Computed values

| Crystal | Space group | Case | Functional | Atomic volume [A^3/atom] | measured |
|---|---|---|---|---|---|
| trigonal SrFeRuO6 | #149 | - | SevenNet-0 (machine-learned potential) | 13.8 | - |
| monoclinic Ir4BSi | #12 | - | DFT (PBEsol) | 13.6 | - |
| tetragonal MnCo4Fe4 | #139 | - | MEAM (force field) | 11.5 | - |
| orthorhombic Mg2TiSiN4 | #31 | (001) biaxial strain, ε = +1% | DFT (PBEsol) | 11.6 | - |
| trigonal Hf2MoSiC4 | #156 | P3m1-ordered, unlike-pair fraction 20% | PET-MAD-S 1.6 (machine-learned potential) | 13.7 | - |
| trigonal Fe5Ge | #164 | (11-20) biaxial strain, ε = -0.5% | PET-OMat-S (machine-learned potential) | 11.6 | - |
| LiNiO2 | C2/c | - | CHGNet 0.3.0 (machine-learned potential) | 9.2 | - |
| orthorhombic Co4Al3Ni | #71 | - | DFT (r2SCAN) | 11.6 | - |
| hexagonal WO3 | #191 | - | PET-OMat-S (machine-learned potential) | 11.1 | WO3 (P21/c): volume = 13.24 Å³/atom (diffraction) |
| tetragonal MgAg2ZrSe4 | #82 | (001) biaxial strain, ε = +1.2% | DFT (PBEsol) | 26.7 | - |
| Cr2W5 | C2/m | -1.2% biaxial strain in the (010) plane | DFT (PBEsol) | 14.3 | - |
| orthorhombic ordered Mg3PdAl0.5Ga0.5 | #25 | - | HSE12s | 19.2 | - |
| rhombohedral Sc4AgNi2Hg | #166 | - | hybrid DFT (HSE06) | 18.4 | - |
| tetragonal FeBiO4 | #109 | - | DFT (PBEsol) | 12.2 | - |
| monoclinic Ti8Co6PdPt | #10 | - | SevenNet-l3i5 (machine-learned potential) | 13.9 | - |
| CrB-type NbB | Cmcm | +1.5% biaxial strain in the (001) plane | rSCAN | 11.6 | unstrained NbB (Cmcm): volume = 11.39 Å³/atom (diffraction) |